First-principles data

formula & space group & case & theory & remark & result & lab value \\
\hline
InTiAlP$_3$ & P3m1, trigonal & - & RPBE & doubtful: it includes the strain energy of another functional's geometry & energy of formation -0.38 eV per atom & - \\
clausthalite (PbSe) & - & - & DFT-LDA & - & shear modulus (Hill average) 31.69 GPa; Young's modulus (Hill average) 80.66 GPa; elastic constant C11 150.2 GPa; elastic constant C12 13.56 GPa; elastic constant C44 17.85 GPa; Poisson's ratio (Hill average) 0.273 & shear modulus = 25.3 GPa (300 K, ultrasonic pulse-echo), Young's modulus = 65.2 GPa (300 K, from measured sound speeds, ultrasonic pulse-echo), C11 = 123.7 GPa (300 K), C12 = 19 GPa (cubic), C44 = 16.42 GPa (rock salt, 195.8 K), Poisson's ratio = 0.291 (isotropic average of measured elastic constants) \\
NbO & Pm-3m, cubic & at 3 GPa & DFT (PBEsol) & - & bulk modulus 279 GPa & - \\
zinc-blende AgI & - & - & PET-OMAD-S (machine-learned potential) & - & shear modulus (Hill average) 4.70 GPa; Young's modulus (Hill average) 13.45 GPa; elastic constant C11 35.37 GPa; elastic constant C12 30.66 GPa; elastic constant C44 7.44 GPa; Poisson's ratio (Hill average) 0.430 & AgI (β, P63mc): shear modulus = 4.4 GPa, Young's modulus = 12 GPa, Poisson's ratio = 0.4 \\